Simulation summary

Task: estimate the WC result for SrMgAgSn₂ [I-4m2].
Answer: volume 26.0 Å³/atom

Task: estimate the PBEsol result for NaSbSe₂ [R-3m].
Answer: volume 25.3 Å³/atom

Task: estimate the PBEsol result for ScZnAlO4 [R3m] (+2.4% uniaxial strain along [0001]).
Answer: volume 10.9 Å³/atom

Q: What does HISS give for CaOs₂Al₃ [P4/mmm]?
A: The volume is 16.4 Å³/atom.

Q: What does r2SCAN+rVV10 give for AsAt₃ [R-3]?
A: The volume is 39.7 Å³/atom.

Task: estimate the HSE06 result for CuAlSeTe [Cc].
Answer: volume 24.7 Å³/atom

Q: What does PET-OMat-S (machine-learned potential) give for MgMnPd₄Au₂N₂ [I4/mmm] (remark: not the ground state)?
A: The volume is 14.2 Å³/atom.

Q: What does r2SCAN give for InGa₅P₆ [P3m1]?
A: The volume is 21.1 Å³/atom.

Task: estimate the HSE06+D3 result for ICl₃ [P-1] (under an applied pressure of 6 GPa).
Answer: volume 24.0 Å³/atom
As measured, ICl3 (P-1) at ambient pressure has a volume of 29.24 Å³/atom (123 K, diffraction).

Q: What does EAM (force field) give for MoPt2-type WPt₂?
A: The volume is 16.1 Å³/atom.

Task: estimate the SevenNet-l3i5 (machine-learned potential) result for Ta₃W₂Ru [P4/mmm].
Answer: volume 16.7 Å³/atom

Q: What does r2SCAN give for NbMoW [Imma]?
A: The volume is 17.3 Å³/atom.